Calculated properties

crystal	symmetry	case	functional	remark	static dielectric constant	measured
Li₂GeMoN₄	I4̄	-	GGA-PBEsol	-	13.2	-
NaSr2AcTe2Se2	P2/m	-	r²SCAN	-	13.8	-
K₂CdSnS₄	C2	+1.6% uniaxial strain along [010]	r²SCAN+D3(BJ)-ATM	-	8.5	-
KTlPb₂Cl₆	R3	-	r²SCAN	-	17.7	-
Zn₂GeO₄	Imma	-	GGA-PBEsol	doubtful	13.0	Zn2GeO4 (R-3): static permittivity = 7.02 (polycrystal, infrared dispersion analysis)
SrV₂PdO₈	P3̄	-	r²SCAN	-	17.0	-
SrNiF6	R-3	-	r²SCAN	-	6.5	-
ZnTe	F-43m	-	GGA-PBEsol	doubtful	11.5	static permittivity = 10.1 (zincblende, single crystal)
BaAuH3	R3m	-	SG4	-	21.3	-
KSrHgSb	F-43m	-	GGA-PBEsol	doubtful	31.7	-
Ba₄Hf₃PbO₁₂	P4/mmm	-	GGA-PBEsol	-	52.2	-
Na2Li2SnO4	C2/m	-	GGA-PBEsol	-	7.7	-
Cs₂Rb₂CdP₂	R3̄m	-	GGA-PBEsol	doubtful	8.8	-
ScSbSe₃	P2₁/m	-	GGA-PBEsol	doubtful	40.2	-
Cs2Li3I5	C2/m	at 2 GPa	GGA-PBEsol	-	7.4	-
Mg₂CdZnSe₄	Cm	-	GGA-PBEsol	-	8.8	-
Na₂LaBiTeS₃	Pm	+1% uniaxial strain along [001]	GGA-PBEsol	-	24.4	-
K2YSbTe4	P2/m	-	r²SCAN	-	30.7	-
InGa4P5	R3m	+1% uniaxial strain along [0001]	r²SCAN	-	11.9	-
Rb₃InH₆	Fm3̄m	on the lattice of Rb3RhH6	GGA-PBEsol	-	12.2	-
MgTlF3	Pm-3m	-	GGA-PBEsol	-	16.1	-
KLi₂SbSe₃S	Cm	-	r²SCAN	-	7.9	-
SrS₂	C2/c	on the lattice of CaS2	r²SCAN	-	8.5	-
CaB₂Se₄	Cccm	on the lattice of CaB2S4	r²SCAN	-	9.0	-
Li2Ga2Se3Te	C2	+1% biaxial strain in the (010) plane	GGA-PBEsol	-	9.3	-
In₃AlP₃As	Amm2	+1.2% biaxial strain in the (010) plane	r²SCAN+D3(BJ)-ATM	doubtful	12.2	-
NaBaAgSnS₄	I4̄	-	GGA-PBEsol	-	12.3	-
Sc₅In₃N₈	Immm	-	GGA-PBEsol	doubtful	48.5	-
Na₂CdSnSe₃S	P1	-	GGA-PBEsol	-	8.7	-
Y2H2SOSe2	Pm	-	r²SCAN	-	15.7	-
Zr2N2O	I4/mmm	-	GGA-PBEsol	-	14.9	-
SrCaO₂	I4₁/amd	+3% uniaxial strain along [110]	GGA-PBEsol	-	30.3	-